compound & symmetry & system & method & remark & result & lab value \\
\hline
B1 CaTe & - & (110) slab, 4.5 Å thick layer & LAK & doubtful: it includes the strain energy of another functional's geometry & surface energy 0.54 J/m2 & - \\
SrLaCuO4 & I4mm, No. 107 & (100) slab, 5.7 Å thick layer & LDA & - & mean distance to the nearest neighbour 2.094 Å; distance between the film's outermost nuclei 4.641 Å; shortest distance between two atoms 1.869 Å & - \\
Ba2ZrTiO6 & Fm-3m, No. 225 & - & r2SCAN & - & volume 13.7 Å³/atom & - \\
β-Si3N4 & P63/m & O substituting for N (site 2 of 2), 4.17% O & r2SCAN+rVV10 & doubtful & net spin moment of the cell 0.416 μB; largest spin moment on one atom 0.019 μB & - \\
IrO2 & P42/mnm & - & rVV10 & - & density of states within about 0.2 eV of the Fermi level 0.509 states/eV per atom & - \\
D03 Mg3La & - & (110) slab, 7.9 Å thick layer & PBEsol & - & density of states within about 0.2 eV of the Fermi level 0.840 states/eV per atom & - \\
Cd6Te5Se & P31m, No. 157 & - & r2SCAN+D4 & - & calculated band gap 1.12 eV & - \\
PtNiGeSi & Pmn21, No. 31 & (100) slab, 5.3 Å thick layer & PW91 & - & work function 4.61 eV & - \\
FePt & - & (110) film, about 8 Å thick, with Ni for the outermost Fe & PBEsol & - & net moment 1.14 μB/atom & - \\
SnSiO4 & C2 & - & HSEsol & - & calculated smallest direct gap 4.458 eV & - \\
InGa2AlAs4 & P3m1, No. 156 & neutral arsenic vacancy defect (VAs) (next to 3 Ga and 1 In), pure-element reservoirs, 32-atom supercell & PBEsol & - & defect formation energy 2.60 eV & - \\
Zr3Co2Ni2Si5 & Pmm2, No. 25 & manganese substituting for cobalt (MnCo) (next to 6 Si and 2 Zr), 25% Mn substitution & PBE & - & density of states within about 0.4 eV of the Fermi level 0.389 states/eV per atom & - \\
Ga6TeSe5 & - & sheet & PBE & doubtful & ionization energy 5.58 eV & - \\
Li3AgCl3Br & I4mm & (100) surface, 10.3 Å film & MACE-MPA-0+D3(BJ) (machine-learned potential) & - & surface energy 0.33 J/m2 & - \\
Cu2InAl3 & Fmm2, No. 42 & - & PET-OMat-S (machine-learned potential) & - & bulk modulus 83 GPa & - \\
t-Te & - & (0001) slab, 17.9 Å thick layer & PBEsol+D3(BJ) & doubtful: the gap is so narrow that the bands may be crossed or inverted & calculated band gap 0.06 eV & bulk Te (P3221): band gap = 0.33 eV \\
Sn2PbS3 & P-3m1, No. 164 & (10-10) slab, 7.2 Å thick layer & PBE & - & ionization energy 4.92 eV & - \\
GaAlNP & P3m1, No. 156 & (11-20) slab, 8.6 Å thick layer & LDA & - & calculated smallest direct gap 1.184 eV & - \\
TiNi2AuZn2 & P4mm, No. 99 & (110) slab, 8.4 Å thick layer & r2SCAN+rVV10 & - & density of states within about 0.2 eV of the Fermi level 0.577 states/eV per atom; spin polarisation near the Fermi level 13.00 %; largest spin moment on one atom 0.337 μB & - \\
Sc2Ge2S5 & - & nitrogen substituting for sulfur (NS) (next to 6 Ge) in a sheet, 20% N substitution & PBE & - & lattice constant a 3.769 Å; height between the outermost atoms 11.69 Å; mean distance from the doped site to its 6 nearest neighbours 2.479 Å; change in area per atom -4.775 % & - \\
In2AlPAs2 & Cm, No. 8 & neutral antisite arsenic on the aluminum sublattice (AsAl), 30 atoms/cell & HSEsol & - & calculated widest gap near the Fermi level 1.296 eV; calculated gap between filled and empty levels 1.296 eV & - \\
Ga2AlN2As & P3m1, No. 156 & neutral antisite aluminum on the gallium sublattice (AlGa) (4-fold site), 24 atoms/cell & PBEsol & - & density of states within about 0.4 eV of the Fermi level 0.174 states/eV per atom & - \\
CdF2 & - & (111) film, ~10 Å thick, outermost F replaced by Br & PBE & - & electron affinity 5.06 eV & - \\
tetragonal SiS2 & I-42d, No. 122 & (110) slab, 8.0 Å thick layer & PBE & - & surface energy 0.56 J/m2 & - \\